## tetragonal As1 Nb1 Ti1 [P4/nmm, No. 129], at the lattice parameters of TiNbSb
r2SCAN+SOC results
calculated band gap: 0.00 eV

## S2 Sb2 Se1, freestanding sheet, ε_biax = -1.5% in plane
r²SCAN results
ionization energy: 5.37 eV

## trigonal Co1 Nb3 Ni2 Si3 [P3m1, No. 156]
r²SCAN results
energy of formation: -0.13 eV/atom

## tetragonal Al4 As3 Sb1 [P4̄m2, No. 115]
PBEsol results
volume: 24.4 Å³/atom

## GaB4As3PSb [P1], +1% biaxial strain in the (100) plane
r²SCAN results
longest distance from Sb to its first shell of neighbours: 2.309 Å
strain normal to the (100) plane: -0.382 %

## cubic Ag1 Au1 Zn2 [Fm3̄m, No. 225]
PBEsol results
density of states within about 0.2 eV of the Fermi level: 0.237 states/eV per atom
mean Fermi velocity: 14.29 10⁵ m/s
shear modulus (Hill average): 26.02 GPa
Young's modulus (Hill average): 73.13 GPa
elastic constant C11: 135.7 GPa
elastic constant C12: 125.1 GPa

## Pt4Mg3Al [I4/mmm]
PBEsol results
elastic constant C33: 206.7 GPa
elastic constant C44: 89.15 GPa
Poisson's ratio (Hill average): 0.280
longitudinal speed of sound in a polycrystal: 4.588 km/s
transverse speed of sound in a polycrystal: 2.535 km/s
elastic Debye temperature: 340.9 K

## orthorhombic Ge5 Ta4 V2 [Ibam, No. 72]
PET-OMat-S (machine-learned potential) results
volume: 15.7 Å³/atom

## NpRu2Si2 [I4/mmm]
LDA results
calculated band gap: 0.00 eV

## Ga3AlTeSe3 [P3m1], at 2 GPa
HSE06+D3 results
lattice constant a: 3.792 Å
lattice constant c: 31.78 Å
density: 5.041 g/cm³
mean distance to the nearest neighbour: 2.467 Å
shortest distance from Al to its first shell of neighbours: 2.448 Å
longest distance from Al to its first shell of neighbours: 2.585 Å

## cubic Cu7 Fe1 [Fm3̄m, No. 225]
MACE-MPA-0 (machine-learned potential) results
remark: not the ground state
lowest optical phonon at the zone centre (negative if imaginary): 100.6 cm⁻¹

## CaAu2GeS2Se2 [C2]
rev-vdW-DF2 results
mean electron mass: 0.32 m_e

## trigonal Cl6 Cr1 Mg1 Rb1 [P312, No. 149]
r²SCAN results
largest spin moment on one atom: 2.948 μB

## cubic Al1 Mn1 [Pm3̄m, No. 221], biaxially strained by +0.8% in the (001) plane
LDA (VWN) results
density of states within about 0.2 eV of the Fermi level: 1.065 states/eV per atom
mean Fermi velocity: 2.678 10⁵ m/s
spin polarisation near the Fermi level: -82.17 %
largest spin moment on one atom: 1.780 μB
observed: unstrained Al1 Mn1 (τ, P4/mmm): ordered moment = 1.94 μB (for Mn)

## orthorhombic Co1 Pt1 Ru5 W5 [Imm2, No. 44]
SevenNet-l3i5 (machine-learned potential) results
bulk modulus: 284 GPa

## orthorhombic C₆H₁₁AuCl₂S₃ [P2₁2₁2₁, No. 19]
optB88-vdW results
volume: 12.3 Å³/atom
observed: volume = 12.50 Å³/atom (173 K, diffraction)